Computed values

Calculations on Cu6FeO4 in P42/nmc with r2SCAN meta-GGA yield a net moment of 0.4 μB/atom.
Calculations on MnNi3C3 in Pnma, No. 62 with GGA-PBE yield a net moment of 0.0 μB/atom.
Calculations on KMnBi in P4/nmm with HSE06 hybrid DFT yield a net moment of 0.0 μB/atom.
Calculations on ZrMnSn2 in Pmm2 (spins alternating (010) planes) with GGA-PBEsol yield a net moment of 0.0 μB/atom.
Measurements on unstrained FeBr2 (P-3m1) find a saturation moment per atom of 1.416 μB (in a saturating field, 4.2 K, magnetization above the metamagnetic transition at 3.15 T). With DFT-LDA, we obtain for CdI2-type FeBr2 in P-3m1, No. 164 (+0.5% strain applied along the [11-20] axis) a net moment of 1.3 μB/atom.
Calculations on Mn3Fe3Sn2N2 in P-4m2, No. 115 with GGA-PBEsol yield a net moment of 1.1 μB/atom.
With DFT-LDA, we obtain for Ag3CuCo2Sn2 in P-4m2, No. 115 a net moment of 0.0 μB/atom.
With WC, we obtain for Ba2FeNbO6 in Pmm2, No. 25 a net moment of 0.4 μB/atom.
With r2SCAN meta-GGA, we obtain for MnSnTa2O8 in C2/m a net moment of 0.4 μB/atom.
With RPBE, we obtain for MnAl in Pm-3m, No. 221 (fixed MnZn cell) a net moment of 0.0 μB/atom.
Measurements on Ni (Fm-3m) find a saturation moment per atom of 0.6 μB (bulk). With r2SCAN meta-GGA, we obtain for Ni in Fm-3m, No. 225 a net moment of 0.7 μB/atom.
Calculations on LaCrO3 in Pnma (spins alternating (001) planes) with r²SCAN+rVV10 yield a net moment of 0.0 μB/atom.
With GGA-PBEsol, we obtain for GeFe2O4 in Fd-3m (spins alternating (001) planes) a net moment of 0.0 μB/atom.
With PBE+D3(BJ), we obtain for VSnS4 in P3m1, No. 156 ((10-10)-layered antiferromagnetic order) a net moment of 0.0 μB/atom.
With PBE+U, we obtain for Ba4CoMoO8 in Cmmm, No. 65 a net moment of 0.0 μB/atom.
With GGA-PBEsol, we obtain for HfWCoSi2 in I-4m2, No. 119 (+3% biaxial (001) strain at constant perpendicular cell length) a net moment of 0.2 μB/atom.